First-principles data

We ran DFT (PBEsol) on the (010) surface of Al1 As2 In4 Sb3 [Cm] (8.9-Å-thick slab) and found that its ionization energy is 4.80 eV.
When a sheet of BiSbTe3 [R3m] (2 layers) is calculated with r2SCAN+D4 (remark: doubtful), the ionization energy is 4.96 eV.
When the (010) surface of La2NiSnO6 [P21/c] (8.7 Å film) is calculated with DFT (PBE), the ionization energy is 4.80 eV.
When the (001) surface of rock salt NaBr (14.8-Å-thick slab) is calculated with HSE06@PBE, the ionization energy is 7.19 eV.
We ran r2SCAN meta-GGA on the (100) surface of O5 Ta1 V1 [Pmn2_1] (9.4-Å-thick slab) and found that its ionization energy is 6.85 eV.
We ran HSE06@PBE on the (11-20) surface of C1 Ca1 F1 K1 O3 [P-6m2] (5.2-Å-thick slab) and found that its ionization energy is 6.98 eV.
We ran HSE06@PBE on a freestanding sheet of In2 Se1 Te1 [R3m] (2-layer) (remark: doubtful) and found that its ionization energy is 5.36 eV.
When the (001) surface of rock-salt CsCl [Fm-3m] (10.3 Å film) is calculated with DFT (PBEsol), the ionization energy is 5.83 eV. In the lab, CsCl (Pm-3m) shows an ionisation energy of 7.71 eV (photoelectric threshold).
We ran HSE06@PBE on the (11-20) surface of wurtzite ZnS (5.7-Å-thick slab) and found that its ionization energy is 7.04 eV. Measurements on ZnS (phase not stated) find an ionisation energy of 7.5 eV (photothreshold).
We ran DFT (PBEsol) on Se substituting for S (next to 1 Mo and 2 W) in a sheet of WMoS4 (1 in 24) (remark: doubtful) and found that its ionization energy is 5.79 eV.
When the (110) surface of chalcopyrite ZnSnP2 [I-42d] (7.9 Å film) is calculated with DFT-LDA, the ionization energy is 5.30 eV. In the lab, ZnSnP2 (I-42d) shows an ionisation energy of 5.2 eV.
We ran HSE06@PBE on the (0001) surface of α-quartz SiO2 (12.7-Å-thick slab) and found that its ionization energy is 9.73 eV. In the lab, SiO2 (amorphous) shows an ionisation energy of 9.4 eV.